Simulation summary

crystal; space group; system; method; remark; result; experimental value
Mn2SSe; C222; -; GGA-PBE; -; largest on-site spin moment 3.896 μ_B; -
GaAlO3; #8; -3% biaxial strain in the (001) plane; GGA-PBE; -; average volume per atom 9.9 Å3/atom; -
AgNiSn2; P-3m1; -; GGA-PBE; -; formation enthalpy -0.11 eV per atom; -
PbSi9; #160; -; r2SCAN meta-GGA; -; average volume per atom 21.7 Å3/atom; -
MgZnO2; #156; +3% biaxial strain in the (0001) plane; DFT-LDA; -; "length of lattice vector a 3.327 Å; unit cell dimension c 19.34 Å; mass density 4.361 g/cm3; average nearest-neighbor distance ⟨dNN⟩ 1.969 Å; minimum first-shell distance around O 1.960 Å; longest O–X distance (X = first-shell neighbor) 1.999 Å"; -
RuAl3; #65; on the lattice of AgAl3; GGA-PBE; -; "average DOS within approximately ±0.2 eV of the Fermi level 0.782 states/eV per atom; spin polarization near the Fermi level -20.01 %; largest on-site spin moment 0.229 μ_B"; -
SrAuAs; #194; -; RPBE; -; average volume per atom 26.5 Å3/atom; -
HfZrO4; P21; -; mBJ; -; computed direct band gap 4.947 eV; -
NiCu2Be; #123; -; MACE-MPA-0 (machine-learned potential); without LO-TO splitting; highest Γ-point phonon frequency 335 cm-1; -
B2 RhFe; -; -; GGA-PBE; -; "average DOS within approximately ±0.2 eV of the Fermi level 1.046 states/eV per atom; average Fermi velocity 3.043 10⁵ m/s; spin polarization near the Fermi level -74.52 %; largest on-site spin moment 3.069 μ_B"; ordered moment = 3.17 μB (CsCl type, for Fe, ferromagnetic state above 320 K, near-equiatomic)
θ-Al2O3; #12; -3% biaxial strain in the (001) plane; GGA-PBEsol; -; "length of lattice vector a 11.46 Å; unit cell dimension b 2.833 Å; unit cell dimension c 5.755 Å; mass density 3.740 g/cm3; average nearest-neighbor distance ⟨dNN⟩ 1.779 Å; minimum first-shell distance around O 1.745 Å"; "Al2O3 (C2/m): a = 11.795, b = 2.91, c = 5.621 Å (powder, diffraction structure refinement, on the paper's own axes); unstrained Al2O3 (θ, C2/m): density = 3.56 g/cm³ (293 K)"
Al4NPAs2; #160; on the lattice of Ga4NPAs2; r2SCAN meta-GGA; -; computed direct band gap 0.234 eV; -
NaBiS2; #141; -; r2SCAN+D3(BJ); -; computed direct band gap 1.171 eV; NaBiS2 (alloy, Fm-3m): band gap = 1.4 eV (nanostructure, optical absorption)
GeSi5; #156; at 3 GPa; PET-MAD-S 1.6 (machine-learned potential); -; average volume per atom 19.9 Å3/atom; -
EuGe2-type CaSi2; P-3m1; -0.75% biaxial strain in the (11-20) plane; MACE-MPA-0 (machine-learned potential); -; average volume per atom 20.9 Å3/atom; unstrained CaSi2 (P-3m1): volume = 22.25 Å³/atom (diffraction)
Na2Au2TeSe; #99; at 1.5 GPa; PET-MAD-S 1.6 (machine-learned potential); -; average volume per atom 22.7 Å3/atom; -
wurtzite GaAs; -; +3% biaxial strain in the (0001) plane; MS2; -; computed bandgap 0.44 eV; unstrained GaAs (sphalerite, F-43m): band gap = 1.42 eV (298 K)
Fe6CoNi; #38; -0.5% biaxial strain in the (001) plane; EAM (force field); -; average volume per atom 11.5 Å3/atom; -
TaNbP2; #1; -; PET-OMat-S (machine-learned potential); -; formation enthalpy -0.95 eV per atom; -
PtPdCo4; #166; -; WC; -; magnetization M 1.35 μB/atom; -
SnCdO2; #99; -; r2SCAN+rVV10; -; electron effective mass 0.37 m0; -
SrPbHf2S6; #38; -; GGA-PBEsol; -; formation enthalpy -1.48 eV per atom; -
Ge2ZrHfO6; Pmm2; -; GGA-PBEsol; -; "length of lattice vector a 3.996 Å; unit cell dimension b 7.997 Å; unit cell dimension c 4.263 Å; mass density 6.228 g/cm3; average nearest-neighbor distance ⟨dNN⟩ 2.046 Å"; -
CoAg2Cu; Pmm2; at 12 GPa; SevenNet-0 (machine-learned potential); -; average volume per atom 13.8 Å3/atom; -
AlTaO4; #7; on the lattice of ScTaO4; DFT-LDA; -; lowest optical-branch frequency at the BZ center (negative for an imaginary mode) 125.6 cm-1; -
VFeNiGe; F-43m; -; SevenNet-l3i5 (machine-learned potential); without LO-TO splitting; highest Γ-point phonon frequency 220 cm-1; -
BiSb3S6; -; two-dimensional (2D) nanosheet; r2SCAN+rVV10; doubtful; E_vac − E_CBM 5.11 eV; -
MgMnSe2; #115; at 1.5 GPa; r2SCANh; -; largest on-site spin moment 4.398 μ_B; -
Co; #63; -; DFT-LDA; -; magnetization M 1.32 μB/atom; Co (hcp, P63/mmc): saturation moment per atom = 1.715 μB (0 K)
BaSrHf2O6; P4/mmm; +1.6% biaxial strain in the (110) plane; PBE0@PBE; -; computed bandgap 5.97 eV; -
InSe; #58; on the lattice of InS; MACE-MPA-0 (machine-learned potential); doubtful: it relaxed to a cell whose proportions differ from the given one's by over 8%; "Hill shear modulus 14.82 GPa; VRH Young's modulus 40.37 GPa; ν (Hill average) 0.362; isotropic aggregate VP 3.257 km/s; transverse acoustic velocity vT in polycrystalline form 1.515 km/s; Debye temperature from elastic wave velocities 173.9 K"; unstrained InSe (hexagonal): Debye temperature = 190 K
Zr2HfO6; I4/mmm; at 1.5 GPa; r2SCAN meta-GGA; -; average volume per atom 10.8 Å3/atom; -